Ni2In2O5 [C2/c]
functional: r2SCAN+U
maximum magnetic moment on an individual atom: 1.67 μ_B
spontaneous magnetization: 0.00 T
energy advantage of parallel spin alignment over the best alternative arrangement: -42 meV per magnetic atom

MnLiO<sub>2</sub> [I4<sub>1</sub>/a]
functional: r2SCAN+U
maximum magnetic moment on an individual atom: 3.36 μ_B
spontaneous magnetization: 0.00 T
energy advantage of parallel spin alignment over the best alternative arrangement: -25 meV per magnetic atom
experiment: MnLiO2 (Pmmn): ordered moment 3.69 μB (for Mn, 11 K, neutron powder diffraction)

Cr<sub>5</sub>Ge [P-3m1]
functional: r2SCAN
maximum magnetic moment on an individual atom: 2.67 μ_B
spontaneous magnetization: 0.30 T
spin polarization ratio at the Fermi energy (absolute value): 88 %

MnCrTh2S6 [P21/c]
functional: r2SCAN
maximum magnetic moment on an individual atom: 4.19 μ_B
spontaneous magnetization: 0.00 T
energy advantage of parallel spin alignment over the best alternative arrangement: -35 meV per magnetic atom

Hf<sub>2</sub>InFeO<sub>6</sub> [P-1]
functional: r2SCAN+U
remark: the magnetic order is undecided
maximum magnetic moment on an individual atom: 3.44 μ_B
spontaneous magnetization: 0.32 T
energy advantage of parallel spin alignment over the best alternative arrangement: 0.0 meV per magnetic atom

Fe<sub>17</sub>Hf<sub>2</sub> [P6<sub>3</sub>/mmc]
functional: r2SCAN
maximum magnetic moment on an individual atom: 2.86 μ_B
spontaneous magnetization: 1.98 T
spin polarization ratio at the Fermi energy (absolute value): 42 %
energy advantage of parallel spin alignment over the best alternative arrangement: 143 meV per magnetic atom

TiMgLuH<sub>7</sub> [Pm]
functional: r2SCAN+rVV10
maximum magnetic moment on an individual atom: 0.53 μ_B
spontaneous magnetization: 0.00 T
spin polarization ratio at the Fermi energy (absolute value): 1 %

SnInFe<sub>6</sub> [P-6m2]
functional: r2SCAN
maximum magnetic moment on an individual atom: 2.76 μ_B
spontaneous magnetization: 1.62 T
spin polarization ratio at the Fermi energy (absolute value): 23 %
energy advantage of parallel spin alignment over the best alternative arrangement: 42 meV per magnetic atom

V<sub>2</sub>ZnCuO<sub>6</sub> [P1]
functional: r2SCAN+U
remark: the magnetic order is undecided
maximum magnetic moment on an individual atom: 0.75 μ_B
spontaneous magnetization: 0.00 T

MoVTiSe<sub>5</sub> [P-3]
functional: r2SCAN+rVV10
remark: the magnetic order is undecided
maximum magnetic moment on an individual atom: 2.21 μ_B
spontaneous magnetization: 0.00 T
spin polarization ratio at the Fermi energy (absolute value): 3 %
energy advantage of parallel spin alignment over the best alternative arrangement: -49 meV per magnetic atom

V<sub>2</sub>RuO<sub>7</sub> [C2/c]
functional: r2SCAN+rVV10
maximum magnetic moment on an individual atom: 0.61 μ_B
spontaneous magnetization: 0.00 T
energy advantage of parallel spin alignment over the best alternative arrangement: -63 meV per magnetic atom

ScLa<sub>2</sub>Si [I4/mmm]
functional: r2SCAN
remark: the magnetic order is undecided
maximum magnetic moment on an individual atom: 0.23 μ_B
spontaneous magnetization: 0.06 T
spin polarization ratio at the Fermi energy (absolute value): 20 %
energy advantage of parallel spin alignment over the best alternative arrangement: 2 meV per magnetic atom

AlV<sub>2</sub>Ta [P4/mmm]
functional: r2SCAN
maximum magnetic moment on an individual atom: 1.81 μ_B
spontaneous magnetization: 0.00 T
spin polarization ratio at the Fermi energy (absolute value): 0.00 %
energy advantage of parallel spin alignment over the best alternative arrangement: -151.5 meV per magnetic atom

HfNi<sub>2</sub>O<sub>4</sub> [Cmmm]
functional: r2SCAN+U
maximum magnetic moment on an individual atom: 1.68 μ_B
spontaneous magnetization: 0.00 T
energy advantage of parallel spin alignment over the best alternative arrangement: -91 meV per magnetic atom

VGe [Pm-3m]
functional: r2SCAN
maximum magnetic moment on an individual atom: 2.27 μ_B
spontaneous magnetization: 0.00 T
spin polarization ratio at the Fermi energy (absolute value): 0.00 %
energy advantage of parallel spin alignment over the best alternative arrangement: -255 meV per magnetic atom

V<sub>2</sub>SiO<sub>6</sub> [P4<sub>2</sub>/mnm]
functional: HSE06
maximum magnetic moment on an individual atom: 0.79 μ_B
spontaneous magnetization: 0.00 T
energy advantage of parallel spin alignment over the best alternative arrangement: -31 meV per magnetic atom

NiS<sub>2</sub> [Pnnm]
functional: r2SCAN+rVV10
maximum magnetic moment on an individual atom: 1.27 μ_B
spontaneous magnetization: 0.00 T
energy advantage of parallel spin alignment over the best alternative arrangement: -136 meV per magnetic atom
experiment: NiS2 (phase not stated): ordered moment 1.17 μB (for Ni, composite of two coexisting orderings, below weak-ferromagnetic Curie point, non-unique structure model, neutron diffraction)

VCrCaNaO<sub>4</sub> [P2/m]
functional: r2SCAN
maximum magnetic moment on an individual atom: 2.42 μ_B
spontaneous magnetization: 0.00 T
energy advantage of parallel spin alignment over the best alternative arrangement: -112 meV per magnetic atom

VNb<sub>2</sub>N<sub>3</sub> [P-6m2]
functional: r2SCAN
maximum magnetic moment on an individual atom: 1.23 μ_B
spontaneous magnetization: 0.00 T
spin polarization ratio at the Fermi energy (absolute value): 0.00 %
energy advantage of parallel spin alignment over the best alternative arrangement: -91 meV per magnetic atom

Co<sub>2</sub>Bi<sub>2</sub>O<sub>5</sub> [Pccn]
functional: r2SCAN+U+rVV10
maximum magnetic moment on an individual atom: 2.45 μ_B
spontaneous magnetization: 0.00 T
energy advantage of parallel spin alignment over the best alternative arrangement: -36 meV per magnetic atom

CrMn2Pd [P4/mmm]
functional: r2SCAN
maximum magnetic moment on an individual atom: 3.81 μ_B
spontaneous magnetization: 0.81 T
spin polarization ratio at the Fermi energy (absolute value): 40 %
energy advantage of parallel spin alignment over the best alternative arrangement: -539 meV per magnetic atom

CuCoVTiCa [Imma]
functional: r2SCAN
remark: the magnetic order is undecided
maximum magnetic moment on an individual atom: 1.41 μ_B
spontaneous magnetization: 0.00 T
spin polarization ratio at the Fermi energy (absolute value): 0.00 %
energy advantage of parallel spin alignment over the best alternative arrangement: -2 meV per magnetic atom

Ni<sub>3</sub>Co<sub>20</sub>B<sub>6</sub> [Fm-3m]
functional: r2SCAN
maximum magnetic moment on an individual atom: 1.75 μ_B
spontaneous magnetization: 1.34 T
spin polarization ratio at the Fermi energy (absolute value): 57 %
energy advantage of parallel spin alignment over the best alternative arrangement: 55 meV per magnetic atom

Sc<sub>2</sub>CuO<sub>4</sub> [P2<sub>1</sub>/m]
functional: r2SCAN
maximum magnetic moment on an individual atom: 0.64 μ_B
spontaneous magnetization: 0.00 T
energy advantage of parallel spin alignment over the best alternative arrangement: -15 meV per magnetic atom

TaAg<sub>2</sub>XeF<sub>11</sub> [C2/c]
functional: r2SCAN
maximum magnetic moment on an individual atom: 0.38 μ_B
spontaneous magnetization: 0.00 T
energy advantage of parallel spin alignment over the best alternative arrangement: -15 meV per magnetic atom

Mn<sub>2</sub>Li<sub>6</sub>ON<sub>2</sub>S [Pc]
functional: PBE0
maximum magnetic moment on an individual atom: 3.82 μ_B
spontaneous magnetization: 0.00 T

VRu<sub>2</sub>O<sub>7</sub> [P2<sub>1</sub>/c]
functional: r2SCAN+rVV10
maximum magnetic moment on an individual atom: 1.00 μ_B
spontaneous magnetization: 0.00 T
spin polarization ratio at the Fermi energy (absolute value): 0.00 %
energy advantage of parallel spin alignment over the best alternative arrangement: -66 meV per magnetic atom

TaRuO<sub>5</sub> [C2]
functional: r2SCAN+rVV10
maximum magnetic moment on an individual atom: 1.13 μ_B
spontaneous magnetization: 0.00 T

AlFe<sub>2</sub>Sb [P-3m1]
functional: r2SCAN+rVV10
remark: the magnetic order is undecided
maximum magnetic moment on an individual atom: 2.63 μ_B
spontaneous magnetization: 0.84 T
spin polarization ratio at the Fermi energy (absolute value): 17 %
energy advantage of parallel spin alignment over the best alternative arrangement: -1 meV per magnetic atom

Gd<sub>3</sub>O<sub>4</sub> [I4/mmm]
functional: r2SCAN
maximum magnetic moment on an individual atom: 6.92 μ_B
spontaneous magnetization: 0.00 T
spin polarization ratio at the Fermi energy (absolute value): 0.00 %
energy advantage of parallel spin alignment over the best alternative arrangement: -15 meV per magnetic atom

Al<sub>2</sub>Ni<sub>2</sub>O<sub>5</sub> [P-1]
functional: r2SCAN+U
maximum magnetic moment on an individual atom: 1.69 μ_B
spontaneous magnetization: 0.00 T
energy advantage of parallel spin alignment over the best alternative arrangement: -44 meV per magnetic atom

MnTa [I4<sub>1</sub>/amd]
functional: r2SCAN
maximum magnetic moment on an individual atom: 2.70 μ_B
spontaneous magnetization: 0.00 T
spin polarization ratio at the Fermi energy (absolute value): 0.00 %
energy advantage of parallel spin alignment over the best alternative arrangement: -59 meV per magnetic atom